First-principles data

In experiments on unstrained SnNi3 (P63/mmc), the band gap is 0 eV (metallic, no gap). With hybrid DFT (HSE06), we obtain for hexagonal SnNi3 (-0.8% biaxial strain in the (0001) plane) a calculated band gap of 0.0 eV.